| Compound | Symmetry | Case | Method | Mean atomic volume [Å³ per atom] | experimental value |
|---|---|---|---|---|---|
| Sn₅GeSi₃C₃ | Cm | (010)-plane biaxial strain: +1% | HSE06 | 20.6 | - |
| 1T-manganese diselenide | - | (0001)-plane biaxial strain: +1.5% | optB86b-vdW | 20.1 | unstrained MnSe2 (Pa-3): volume = 22.02 Å³/atom (diffraction) |
| TlCs₂Cl₃ | Immm | (001)-plane biaxial strain: -1.5% | SCAN+rVV10 | 37.5 | - |
| AgLiAu₆ | Cmmm | under uniaxial strain of +0.75% in the [010] direction | HSE06 | 17.1 | - |
| BiAgCd | P6₃mc | - | HISS | 25.5 | - |
| VHfBr₆ | P-31m | - | r²SCAN+D3(BJ) | 30.1 | - |
| Ga₂Ni₄ZrLa | P-6m2 | - | HSE06 | 16.1 | - |
| In₄CdP₄S | R3m | - | LDA | 24.7 | - |
| AgZrRuRh | F-43m | - | rSCAN | 16.3 | - |
| Li3Lu2ScPt3Ge3 | Imm2 | - | r2SCAN | 16.1 | - |
| distrontium cuprate (Sr₂CuO₃) | Immm | - | LDA | 13.8 | volume = 14.54 Å³/atom (diffraction) |
| CuAu-I AlGaAs₂ | - | - | PBEsol | 23.0 | - |
| Ir₂BaO₆ | P-31m | - | PET-OMat-S (machine-learned potential) | 15.7 | - |
| Bi₂N | I4₁/amd | - | PET-OMat-S (machine-learned potential) | 21.8 | - |
| TiNa₂TeO₆ | R3 | (0001)-plane biaxial strain: -1.6% | MACE-MPA-0 (machine-learned potential) | 12.6 | - |
| Ga2Sc2AlN5 | R3m | at 9 GPa | r2SCAN | 9.6 | - |
| Al₆CuRu | Fm-3m | - | r2SCAN | 14.3 | - |
| AlBPSb | P3m1 | (0001)-plane biaxial strain: +2% | r²SCAN+D3(BJ) | 19.9 | - |
| W₅Ta₄ | P-3m1 | - | EAM (force field) | 16.7 | - |
| WTa₂HfO₁₀ | P4mm | - | HSE06 | 14.4 | - |
| PbSi₃ | C2/m | - | PET-OMAD-S (machine-learned potential) | 24.1 | - |
| CuRuNb | P6₃/mmc | - | LDA | 13.7 | - |
| NbTa₂K₃O₉ | P-3m1 | - | PBEsol | 12.7 | - |
| HfSeH₂ | R3m | - | r2SCAN | 11.9 | - |